Formula; Symmetry; Case; experiment; Theory; Remark; Computed band gap [eV]
chalcopyrite AgAlSe2; I-42d, No. 122; at the r²SCAN equilibrium geometry; band gap = 2.55 eV; HLE17; -; 2.14
K2CuGa3Se6; C2/c, No. 15; based on the r²SCAN-rVV10 crystal structure; -; TASK; -; 2.33
Tl3AsSe3; R3m, No. 160; based on the r²SCAN-rVV10 crystal structure; band gap = 1.3 eV; GLLB-SC; -; 1.35
monazite-type SrSeO4; -; -; -; HSEsol; -; 6.13
corundum-type V2O3; -; -; V2O3 (monoclinic, antiferromagnetic insulator, C2/c): band gap = 0.75 eV (single crystal, optical conductivity); PBE; -; 0.00
Li2WO3(TeO3); P21/c; -; -; r2SCANh; -; 4.82
PbCl2-type ThS2; -; -; -; HSEsol; -; 1.54
α-Cd3As2; I4_1/acd, No. 142; -; optical gap = 0.2 eV (5 K, infrared reflectivity); PBEsol; -; 0.00
CsGeB3O7; Pna2_1, No. 33; -; band gap = 5.76 eV; HSE06+D3; -; 6.82
Cu2MgSiS4; Pmn2_1, No. 31; at the r²SCAN equilibrium geometry; band gap = 3.2 eV (orthorhombic); HSE06; -; 3.06
ThOTe; P4/nmm, No. 129; at the r²SCAN equilibrium geometry; optical gap = 1.45 eV (at an unstated temperature, by optical absorption, on a single crystal); an optimally tuned hybrid with spin-orbit coupling; it relaxed far from the starting structure; 1.35
RbCu2VS4; Ama2, No. 40; at the r²SCAN equilibrium geometry; band gap = 1.45 eV (optical measurement); PBE0; -; 2.87
KFeO2; Pbca; -; -; r2SCAN; -; 2.77
PdSe; P4_2/mbc, No. 135; at the r²SCAN equilibrium geometry; PdSe (P42/m): band gap = 0.2 eV (thermal gap); HSE06 with spin-orbit coupling; -; 0.86
C-type Y2O3; -; at the r²SCAN equilibrium geometry; band gap = 5.6 eV (approximate); G₀W₀@r2SCAN; -; 6.23
CsHoZnTe3; Cmcm, No. 63; based on the r²SCAN-rVV10 crystal structure; band gap = 2.12 eV (approximate value); PBE0; 4f levels left out; 2.72
wolframite InTaO4; P2/c; -; -; optB88-vdW; -; 3.58
LaB6; Pm-3m, No. 221; at the r²SCAN equilibrium geometry; -; HISS; -; 0.00
orthorhombic perovskite TbScO3; -; at the r²SCAN equilibrium geometry; TbScO3 (Pnma): band gap = 5.61 eV (film, ellipsometry); CAM-B3LYP; 4f levels left out; 9.58
iridarsenite (IrAs2); -; at the r²SCAN equilibrium geometry; optical gap = 1.0 eV (arsenopyrite type, powder, 298 K, approximate value, diffuse reflectance); LC-ωPBE; -; 5.49
BaMn2P2; I4/mmm, No. 139; -; -; PBE; -; 0.00
K3SmAs2S8; C2/c, No. 15; based on the r²SCAN-rVV10 crystal structure; band gap = 2.2 eV (UV/vis/NIR spectroscopy); G₀W₀@PBE; 4f levels left out; 3.28
B6P; R-3m, No. 166; at the r²SCAN equilibrium geometry; band gap = 3.35 eV; QSGW; -; 3.66
Y2Mo4O15; P2_1/c, No. 14; at the r²SCAN equilibrium geometry; optical gap = 3.5 eV (roughly, from a Tauc plot for an indirect gap, at an unstated temperature, by diffuse reflectance, on a powder); G₀W₀@PBE; -; 5.64
La4InSbS9; P4_12_12, No. 92; -; optical gap = 2.07 eV; B3LYP; it relaxed far from the starting structure; 3.58
bixbyite-type Tm2S3; -; -; Tm2S3 (cubic): band gap = 2.43 eV; r2SCAN+D4; 4f levels left out; 2.61
Ni2Mo3O8; P63mc; on the r2SCAN+U structure; band gap = 1.7 eV (polar hexagonal A2Mo3O8 (kamiokite type), single crystal, optical transmittance); mBJ; -; 1.98
BaCuSeF; P4/nmm; -; optical gap = 3.0 eV (at about 300 K); r2SCAN0; -; 3.52
ZnWO4; P2/c; on the r2SCAN structure; -; r2SCAN0; -; 5.45
CsSbSe2; P2_1/c, No. 14; -; -; HSE06, corrected for spin-orbit coupling; -; 1.96
CsGeI3; R3m; on the r2SCAN+rVV10 structure; band gap = 1.6 eV; PBEsol with ACBN0's U's; -; 1.29
CaI2; P-3m1, No. 164; based on the r²SCAN-rVV10 crystal structure; band gap = 6.0 eV; LAK; -; 4.00